Computed values

Calculations on ScAlO3 (#167) with MACE-MPA-0 (machine-learned potential) (remark: without LO-TO splitting) yield a highest optical phonon frequency at Γ of 731 1/cm.

Calculations on Pt2NiCuAl5 (#156) (uniaxial [0001] strain of +1.5%) with PBEsol yield an electronic DOS in a window of about ±0.2 eV centered on the Fermi energy of 0.467 states/eV per atom and a uniaxial stress σ (positive in tension) of 1.210 GPa.

With PBEsol, we obtain for HfZr3C4 (Pm-3m) (-1.2% biaxial strain in the (110) plane) a theoretical bandgap of 0.0 eV.

Calculations on KMnI3 (#194) with PBE yield a crystallographic density D_x of 3.971 g/cm^3, an average nearest-neighbor distance ⟨d_NN⟩ of 3.132 Å, an a-axis length of 8.158 Å, a c-axis lattice parameter of 6.888 Å and a ⟨d_NN⟩ (K site, 12-fold coordination) of 4.134 Å.

Experimentally, unstrained NiAl (Pm-3m) has a volume of 11.96 Å³/atom (diffraction). Calculations on B2 NiAl (+1.5% equibiaxial strain in (111)) with rSCAN yield a mean atomic volume of 12 Å³/atom.

Calculations on Sc2AlN3 (#12) with PBE yield a mean atomic volume of 11 Å³/atom.

With WC, we obtain for CuPt (#187) an electronic DOS in a window of about ±0.2 eV centered on the Fermi energy of 0.403 states/eV per atom, a ⟨v_F⟩ of 7.729 10⁵ m/s, a polarization-averaged intraband plasma energy of 7.027 eV, an intraband plasma energy for polarisation parallel to the basal plane of 7.780 eV, an unscreened plasma frequency along c of 5.204 eV and a ⟨ρλ⟩ (orientational average) of 8.030 10⁻¹⁶ Ω m².

Experiment gives HgTe (F-43m) a shear modulus of 14.6 GPa (290 K, Hill average from single-crystal stiffnesses) and a Young's modulus of 39.4 GPa (290 K, Hill average from single-crystal stiffnesses). Calculations on wurtzite HgTe (P63mc) with PBEsol+D3(BJ) yield a Voigt–Reuss–Hill shear modulus of 10.63 GPa, a VRH Young's modulus of 29.84 GPa, an elastic tensor component C11 of 66.92 GPa, an elastic tensor component C33 of 79.86 GPa, an elastic tensor component C44 of 9.12 GPa and a shear sound speed (polycrystalline) of 1.148 km/s.

With PBE, we obtain for a two-dimensional crystal of NbSe2 (+1.5% in-plane uniaxial strain perpendicular to the shortest lattice vector, other dimensions fixed) an electronic DOS in a window of about ±0.2 eV centered on the Fermi energy of 0.923 states/eV per atom, an elastic strain energy of 1.971 meV per atom and a uniaxial stress (tension positive) of 1.281 N/m.

With PBE+U, we obtain for RuBiFe2O6 (#146) (remark: not the ground state) an electronic DOS in a window of about ±0.2 eV centered on the Fermi energy of 0.390 states/eV per atom, a near-E_F spin polarization of 95.38 % and a largest atomic spin magnetic moment of 4.161 Bohr magnetons.

With r2SCAN, we obtain for In3AsSb2 (#156) (remark: doubtful: it includes the strain energy of another functional's geometry) a formation energy from the elements of -0.3 eV per atom.

With PBEsol, we obtain for TiNb4Ru5 (#123) (sheared by +3.6% between the [001] and [100] axes) an electronic DOS in a window of about ±0.2 eV centered on the Fermi energy of 0.986 states/eV per atom, an elastic strain energy of 3.915 meV per atom and a σ_shear of 2.392 GPa.

In experiments on H2NiO2 (P-3m1), the highest zone-centre phonon is 3639 cm⁻¹ (powder, 295 K, infrared absorption). With r²SCAN+rVV10, we obtain for H2NiO2 (#164) (remark: without LO-TO splitting) a highest optical phonon frequency at Γ of 3752 1/cm.

With PBE+U, we obtain for Eu2CdB2O6 (C2/m) a total magnetic moment per atom of 1.3 μB/atom.

Calculations on SnSi3Ge4 (#38) (uniaxial [010] strain of +1.2%) with HSE06 yield a theoretical bandgap of 0.5 eV.

Calculations on MoSnS4 (#10) with vdW-DF yield a mean atomic volume of 23 Å³/atom.